{"formula": "TiAlO3", "sg": "Pnma", "xc": "r2SCAN", "lattice constant a [Å]": 5.193, "lattice constant b [Å]": 7.103, "lattice constant c [Å]": 4.854, "density [g/cm³]": 4.557, "mean distance to the nearest neighbour [Å]": 1.913}
{"formula": "MoMnFeGa", "sg": "P4̄3m", "xc": "LDA", "remark": "doubtful: it includes the strain energy of another functional's geometry", "energy of formation [eV/atom]": -0.18}
{"formula": "ordered BaIn₂.₅Al₁.₅", "sg": "P4̄m2", "case": "at 2 gigapascals", "xc": "PBEsol", "computed band gap [eV]": 0.00}
{"formula": "ordered Sc₀.₅In₀.₅N", "sg": "R3̄m", "xc": "r2SCAN", "volume [Å³/atom]": 12.1}
{"formula": "Bi2YS4Cl", "sg": "C2/m", "case": "at 0.5 GPa", "xc": "r2SCAN", "lattice constant a [Å]": 12.76, "lattice constant b [Å]": 3.970, "lattice constant c [Å]": 8.497, "density [g/cm³]": 5.688, "mean distance to the nearest neighbour [Å]": 2.763, "shortest distance from S to its first shell of neighbours [Å]": 2.679}
{"formula": "TaTiVZrS8", "sg": "P2/m", "xc": "rev-vdW-DF2", "density of states within about 0.4 eV of the Fermi level [states/eV per atom]": 0.400, "spin polarisation near the Fermi level [%]": 34.08, "largest spin moment on one atom [μB]": 1.296}
{"formula": "CaScSb₂", "sg": "I4/mmm", "case": "under biaxial strain of +2.4% in the (001) plane", "xc": "r2SCAN", "remark": "doubtful", "energy relative to the unstrained cell [meV/atom]": 8.899}
{"formula": "CdSiO3", "sg": "R-3c", "xc": "PBEsol", "computed band gap [eV]": 2.57, "experiment": "CdSiO3 (P21/c): band gap = 5.1 eV (powder, 10 K, synchrotron UV-VUV luminescence excitation edge)"}
{"formula": "Ir3Si", "sg": "I4/mcm", "case": "+3% biaxial strain in the (001) plane", "xc": "PBEsol", "volume [Å³/atom]": 14.1}
{"formula": "V₂GaCl₆", "sg": "C2/m", "xc": "N12", "net moment [μB/atom]": 0.56}
{"formula": "RbIrSbO₆", "sg": "P312", "case": "[112̄0], [0001] shear strain component = +3.6%", "xc": "r2SCAN", "mean distance to the nearest neighbour [Å]": 2.053, "shortest distance from Sb to its first shell of neighbours [Å]": 2.004, "longest distance from Sb to its first shell of neighbours [Å]": 2.006}
{"formula": "Fe₂Co₂Ni₅Au₃", "sg": "Cm", "xc": "r2SCAN", "net moment [μB/atom]": 1.16}
{"formula": "VFe₂Pd₆", "sg": "Fmmm", "case": "-2% [001] uniaxial strain", "xc": "PBEsol", "remark": "doubtful", "volume [Å³/atom]": 13.7}
{"formula": "CdHgBeTe₃", "sg": "I4mm", "case": "at 1 gigapascals", "xc": "HSE06", "computed band gap [eV]": 0.00}
{"formula": "BaVO3", "sg": "Pm-3m", "case": "+3% uniaxial strain along [111]", "xc": "LDA", "remark": "doubtful", "largest spin moment on one atom [μB]": 0.000}
{"formula": "Ag₄CuIn₃", "sg": "P2/m", "xc": "PET-OMat-S (machine-learned potential)", "shear modulus (Hill average) [GPa]": 8.72, "Young's modulus (Hill average) [GPa]": 25.05, "Poisson's ratio (Hill average)": 0.436, "longitudinal speed of sound in a polycrystal [km/s]": 2.917, "transverse speed of sound in a polycrystal [km/s]": 0.985, "elastic Debye temperature [K]": 124.2}
{"formula": "Cu3Se2", "sg": "R32", "case": "+1.2% biaxial strain in the (0001) plane", "xc": "PBEsol", "density of states within about 0.2 eV of the Fermi level [states/eV per atom]": 0.736, "energy relative to the unstrained cell [meV/atom]": 1.055, "mean in-plane stress, positive in tension [GPa]": 1.231}
{"formula": "InAl₅As₄Bi₂", "sg": "P3m1", "case": "lattice parameters set to InAl₅As₄Sb₂ values", "xc": "PET-OMAD-S (machine-learned potential)", "bulk modulus [GPa]": 61}
{"formula": "PdNi2", "sg": "P-3m1", "case": "-0.75% biaxial strain in the (0001) plane", "xc": "PET-OMat-S (machine-learned potential)", "energy relative to the unstrained cell [meV/atom]": 1.631, "mean in-plane stress, positive in tension [GPa]": -2.836}
{"formula": "YGaB₂O₆", "sg": "R3̄", "xc": "PBEsol", "energy of formation [eV/atom]": -2.70}
{"formula": "RuNi₃", "sg": "Pm3̄m", "case": "lattice parameters set to RuPd₃ values", "xc": "WC", "elastic constant C12 [GPa]": 39.46, "elastic constant C44 [GPa]": 51.95, "largest spin moment on one atom [μB]": 1.877, "Poisson's ratio (Hill average)": 0.217, "longitudinal speed of sound in a polycrystal [km/s]": 3.728, "transverse speed of sound in a polycrystal [km/s]": 2.241}
{"formula": "Rb₃ReO₄", "sg": "Imm2", "case": "-1.2% [001] uniaxial strain", "xc": "HSE06", "computed smallest direct gap [eV]": 3.213, "median energy of the optical transitions [eV]": 8.846}
{"formula": "CrIrTe", "sg": "Cmcm", "case": "at 4 GPa", "xc": "rVV10", "bulk modulus [GPa]": 91}
{"formula": "Mn₃FePt₂", "sg": "P4/mmm", "xc": "LDA", "computed band gap [eV]": 0.00}
{"formula": "Ni₂Au", "sg": "P3̄m1", "xc": "rSCAN", "net moment [μB/atom]": 0.45}
{"formula": "SnPt₄SSe₉", "sg": "P3m1", "xc": "rev-vdW-DF2", "volume [Å³/atom]": 21.5}
{"formula": "KHF2", "sg": "R-3m", "xc": "N12", "bulk modulus [GPa]": 22, "experiment": "KHF2 (I4/mcm): bulk modulus = 25.1 GPa (powder)"}
{"formula": "Na₂BeGeAs₂", "sg": "P3m1", "xc": "HSE06", "onset of strong absorption (10 per μm) [eV]": 2.285, "reflectance at 589 nm [%]": 32.53, "refractive index at 589 nm": 3.637, "extinction coefficient at 589 nm": 0.245, "refractive index at 193 nm": 1.764, "extinction coefficient at 193 nm": 2.329}
{"formula": "Zn3Sn2Se2Te3", "sg": "C2/m", "xc": "PET-OMat-S (machine-learned potential)", "remark": "without LO-TO splitting", "top optical phonon [cm-1]": 228}
{"formula": "USbTe", "sg": "P4/nmm", "xc": "r2SCAN", "density of states within about 0.2 eV of the Fermi level [states/eV per atom]": 0.803, "spin polarisation near the Fermi level [%]": 80.60, "shear modulus (Hill average) [GPa]": 40.84, "Young's modulus (Hill average) [GPa]": 100.7, "elastic constant C11 [GPa]": 110.7, "elastic constant C12 [GPa]": 55.89}
{"formula": "Fe₃S₄", "sg": "C2/m", "case": "lattice parameters set to Fe₃Se₄ values", "xc": "PBEsol", "mean distance to the nearest neighbour [Å]": 2.275, "mean distance from the S site to its first shell of neighbours [Å]": 2.373}
{"formula": "CsCuAs", "sg": "C2/m", "case": "under biaxial strain of -0.5% in the (100) plane", "xc": "r2SCAN", "lattice constant a [Å]": 14.12, "lattice constant b [Å]": 4.147, "lattice constant c [Å]": 6.712, "density [g/cm³]": 4.813, "strain normal to the (100) plane [%]": 0.381}